First-principles data

In experiments on unstrained BP (F-43m), the electronic permittivity is 7.8 (300 K), the thermal conductivity is 540 W/(m K) and the refractive index is 2.98 (single crystal, Brewster angle at 778 nm). zinc-blende BP (F-43m) (+4.5% shear strain between [001] and [110]) was studied in GGA-PBEsol, where its lowest zone-center optical phonon frequency (negative if imaginary) equals 785.9 1/cm, its direction-averaged optical dielectric constant equals 9.389, its lattice thermal conductivity at 300 K, averaged over x, y and z equals 469.3 W/(m K), its directionally averaged lattice thermal conductivity at 300 K without isotope scattering equals 528.8 W/(m K) and its directionally averaged long-wavelength refractive index equals 3.064. Within r2SCAN+D4, Al$_5$P$_2$AsN$_2$ (I$\bar{4}$m2) is found to have a lowest zone-center optical phonon frequency (negative if imaginary) of 86.33 1/cm, a direction-averaged optical dielectric constant of 7.112, a directionally averaged long-wavelength refractive index of 2.667 and a birefringence (n$_e$ − n$_o$) of 0.096. FeSi-type PdAl ((001) biaxial strain, ε = +1%) was studied in GGA-PBEsol, where its lowest zone-center optical phonon frequency (negative if imaginary) equals 124.8 1/cm. Within GGA-PBEsol, GeSi$_3$C$_6$ (Cm) (at 5 GPa) is found to have a lowest zone-center optical phonon frequency (negative if imaginary) of 147.3 1/cm. SnGe$_6$Si (I$\bar{4}$) ((001) biaxial strain, ε = +3%) was studied in DFT-LDA, where its lowest zone-center optical phonon frequency (negative if imaginary) equals 76.05 1/cm. Within r²SCAN, OsSbS (P2$_1$/c) is found to have a lowest zone-center optical phonon frequency (negative if imaginary) of 109.5 1/cm, a lattice thermal conductivity at 300 K, averaged over x, y and z of 28.24 W/(m K) and a directionally averaged lattice thermal conductivity at 300 K without isotope scattering of 29.16 W/(m K). Within PET-OMAD-S (machine-learned potential), Ba$_2$MgCd$_3$Ge$_4$ (C222) ((001)-plane biaxial strain: +1%, cell clamped out of plane) is found to have a lowest zone-center optical phonon frequency (negative if imaginary) of 32.34 1/cm. Within HISS, SrCaAuAg (F$\bar{4}$3m) is found to have a lowest zone-center optical phonon frequency (negative if imaginary) of 43.49 1/cm. CaRh$_2$Zn$_2$B (P4/mmm) was studied in PET-OMat-S (machine-learned potential), where its lowest zone-center optical phonon frequency (negative if imaginary) equals 91.72 1/cm. Cs$_2$SCl$_4$IBr (I4mm) was studied in r²SCAN, where its lowest zone-center optical phonon frequency (negative if imaginary) equals 38.25 1/cm, its direction-averaged optical dielectric constant equals 4.014 and its directionally averaged long-wavelength refractive index equals 2.003. SrO$_4$I$_2$ (Ccce) was studied in HSE06+D3, where its lowest zone-center optical phonon frequency (negative if imaginary) equals 40.78 1/cm. MgCd$_2$HgS$_4$ (Pm) was studied in PET-MAD-S 1.6 (machine-learned potential), where its lowest zone-center optical phonon frequency (negative if imaginary) equals 28.81 1/cm.